Computed values

[PBEsol+D3(BJ)] monoclinic CuTe2I (space group P2_1/c), shear strain of +6.75% between the [001] and [010] directions: computed E_g^dir = 0.799 eV; vs measured: unstrained CuTe2I (P21/c): optical gap = 1.2 eV (single crystal, 298 K, spectral reflectance)
[PBE+D3(BJ)] monoclinic Bi6S2Se3Te4 (space group Cm): computed E_g^dir = 0.159 eV
[DFT-LDA] orthorhombic ordered Si0.375Ge0.625 (space group Pmm2), +0.75% isotropic strain within the (100) plane (remark: doubtful: the gap is so narrow that the bands may be crossed or inverted): computed E_g^dir = 0.461 eV
[DFT-LDA] orthorhombic BN (space group Fmm2), -2.4% isotropic strain within the (010) plane: computed E_g^dir = 4.522 eV; vs measured: BN (hexagonal (h-BN), P63/mmc): smallest direct gap = 6.45 eV (film, doped, 300 K, photocurrent excitation spectroscopy)
[DFT (PBE)] monoclinic Al5NP3As (space group Cm): computed E_g^dir = 0.320 eV
[HSE06@PBE] ZnGeBr6, free-standing 2D crystal: computed E_g^dir = 2.619 eV
[HSE06 hybrid DFT] Cs3Cl2Br (space group Immm), -3.6% uniaxial strain along [100], other dimensions held: computed E_g^dir = 5.929 eV
[HSE06 hybrid DFT] Sn5Ge7 (space group C2), +3% biaxial strain in the (010) plane: computed E_g^dir = 0.305 eV
[MS2] tetragonal MgAl2HfO6 (space group P4/mmm): computed E_g^dir = 3.305 eV
[r2SCAN meta-GGA] In6AlGaS8 (space group Amm2): computed E_g^dir = 1.129 eV
[HSE06 hybrid DFT] cubic ordered In0.75Ga0.25As (space group P-43m): computed E_g^dir = 0.321 eV; vs measured: In0.75Ga0.25As (alloy, F-43m): band gap = 0.57 eV (13 K, photoluminescence)
[r2SCAN meta-GGA] cubic HfO2 (space group Fm-3m): computed E_g^dir = 4.361 eV; vs measured: HfO2 (phase not stated): smallest direct gap = 5.9 eV